DFT results

At the r2SCAN meta-GGA level, Pt3PdGeSi3 [Pm] (-1% uniaxial strain along [010]) shows a mean atomic volume of 15.3 Å^3/atom.
According to r2SCAN meta-GGA, Ru2CoSn [P42/mmc] has a net magnetic moment μ of 0.96 μB/atom.
At the MACE-MPA-0+D3(BJ) (machine-learned potential) level, STO (SrTiO3) [P63/mmc] (+2% uniaxial strain along [1-100]) shows a mean atomic volume of 12.5 Å^3/atom. In the lab, unstrained SrTiO3 (Pm-3m) shows a volume of 11.85 Å³/atom (diffraction).
According to DFT (PBEsol), ordered In0.5Al0.5 [Pm-3m] (remark: without LO-TO splitting) has a maximum zone-center phonon frequency (no LO-TO splitting) of 163 cm^-1.